intermetallic LuMn5Bi6 (R-3) was studied in r2SCAN, where its theoretical band gap Eg equals 0.00 eV.

Within r2SCAN, BaEuSi4 (I-4m2) is found to have a net magnetization of 0.00 μ_B/atom.

AcFeSi (P4/nmm) was studied in r2SCAN+rVV10, where its ρ_calc equals 7.74 g/cm^3, its E_hull (compound itself excluded from the hull) equals 85 meV atom⁻¹, its atomisation energy per atom equals 4.91 eV per atom and its total DOS at the Fermi energy equals 0.73 per eV per atom.

Within r2SCAN, Hg (P6_3/mmc) is found to have a cell volume per atom of 28.1 A^3/atom. When Hg (P21/c) is measured, the volume is 45.13 Å³/atom (diffraction).

protactinium boride (PaB12) (Fm-3m) was studied in r2SCAN, where its ρ_calc equals 5.69 g/cm^3, its E_hull (compound itself excluded from the hull) equals -58 meV atom⁻¹, its atomisation energy per atom equals 6.51 eV per atom and its total DOS at the Fermi energy equals 0.28 per eV per atom.

Within HSE06, cubic K2SiF6 (Fm-3m) is found to have a theoretical smallest direct gap of 9.93 eV. In experiments on K2SiF6 (Fm-3m), the optical gap is 9.6 eV (powder, 7.3 K, exciton peak in synchrotron VUV luminescence excitation spectrum).

Within r2SCAN, LiSrAlP2 (I-4m2) is found to have a ρ_calc of 3.08 g/cm^3, an E_hull (compound itself excluded from the hull) of 78 meV atom⁻¹ and an atomisation energy per atom of 3.77 eV per atom.

gadolinium zinc iodide (GdZnI5) (Cc) was studied in r2SCAN+rVV10, where its ρ_calc equals 5.11 g/cm^3, its E_hull (compound itself excluded from the hull) equals 27 meV atom⁻¹ and its atomisation energy per atom equals 3.06 eV per atom.